bismuth copper oxyselenide (BiCuOSe) (#129) was studied in rVV10, where its longitudinal speed of sound equals 3.64 km/s, its transverse speed of sound equals 1.79 km/s and its Debye temperature equals 225 K. As measured, it has a longitudinal speed of sound of 3.29 km/s (polycrystal, 295 K, ultrasonic pulse-echo), a transverse speed of sound of 1900 m/s, or 1.9 km/s (298 K) and a Debye temperature of 243 K (from elastic constants).

NaYTe4O10 (P42/nbc) (on the r2SCAN structure) was studied in HSE06 with spin-orbit coupling, where its computed band gap equals 4.5 eV.

Ag8SnSe6 (#31) was studied in HSEsol (remark: it relaxed far from the starting structure), where its formation energy equals -0.2 eV per atom. In the lab, it shows a formation enthalpy of -320 kJ/mol, or -0.221 eV per atom (from the EMF of concentration cells).

Within r2SCAN+rVV10, Ru3Sn7 (#229) is found to have a volume of 21 Å³ per atom. When it is measured, the volume is 20.46 Å³/atom (293 K, diffraction).

Within PBE0, α-germanium monotelluride (#160) is found to have a lattice constant a of 4.173 Å and a lattice constant c of 11.120 Å. In experiments on it, a = 4.19, c = 10.6 Å (rhombohedrally distorted NaCl type).

Na3Li(SO4)2·6H2O (#161) was studied in r2SCAN+rVV10, where its computed band gap equals 5.9 eV.

tetragonal BiOCl (P4/nmm) was studied in HSEsol, where its highest phonon at Γ with LO-TO splitting equals 562 cm⁻¹.

Within PBE0, CaPtO3 (#63) is found to have an elastic constant C33 of 351 GPa, an elastic constant C44 of 71.2 GPa and an elastic constant C66 of 89.1 GPa.

Within DFT (LDA), H-phase Ti2CS is found to have a formation energy of -1.4 eV per atom.

CASN (CaAlSiN3) (#9) was studied in DFT-r2SCAN, where its volume equals 12 Å³ per atom.

orthorhombic potassium cyanide (#59) was studied in DFT-PBE, where its volume equals 24 Å³ per atom.

Ti2Ag (#139) was studied in DFT-r2SCAN, where its formation energy equals 0.0 eV per atom. When Ti2Ag (I4/mmm) is measured, the formation enthalpy is -6.901 kJ/mol, or -0.02384 eV/atom (powder, direct synthesis calorimetry).